LDA predicts that copper platinum oxide (CuPt₂O₃) in I4/mmm has a density of states within about 0.2 eV of the Fermi level of 0.584 states/eV per atom.
PBEsol predicts that barium bismuth tantalum sulfide (Ba₂BiTaS₆) in Fm3̄m (at 4 GPa) has a lattice constant a of 9.963 Å, a density of 5.755 g/cm³ and a mean distance to the nearest neighbour of 2.628 Å.
r2SCAN predicts that AlBN₂ in Pmc2₁ ([100] axis strained by +3%, remaining dimensions unchanged) (remark: doubtful) has a hole mass (harmonic mean over directions) of 0.973 m_e.
r2SCAN gives strontium niobium oxide (SrNbO₃) in Pm3̄m a lowest optical phonon at the zone centre (negative if imaginary) of 98.55 cm⁻¹.
PBE predicts that PtAgCuCo in Pmmm has a formation energy of 0.16 eV/atom.
SevenNet-0 (machine-learned potential) gives BaTiTe2H2 in Pmm2 (+2.25% biaxial strain in the (100) plane) a volume of 21.1 Å³/atom.
PBE0 predicts that ordered GeSe₀.₂₅S₀.₇₅ in R3m has a computed band gap of 1.39 eV.
mBJ gives strontium aluminum niobium oxide (Sr₂AlNbO₆) in P4/mmm (ε_[100] = +1.5%, uniaxial) a hole mass (harmonic mean over directions) of 1.450 m_e.
PBE predicts that ZrTi₃Si₂Ge₂ in Pm (at 16 GPa) has a density of states within about 0.2 eV of the Fermi level of 0.355 states/eV per atom.
r2SCAN gives zirconium carbide (Zr₃C₂) in P6₃/mmc (at 8 GPa) a density of states within about 0.2 eV of the Fermi level of 0.193 states/eV per atom.
PET-MAD-S 1.6 (machine-learned potential) predicts that strontium magnesium fluoride (SrMgF₄) in P4/nmm has a lowest optical phonon at the zone centre (negative if imaginary) of -128.0 cm⁻¹.
Experimentally, Si3N4 (P63/m) has a formation enthalpy of -828 kJ/mol (powder, 298.15 K, fluorine combustion calorimetry). PBEsol gives β-Si₃N₄ (remark: doubtful: it includes the strain energy of another functional's geometry) a formation energy of -1.25 eV/atom.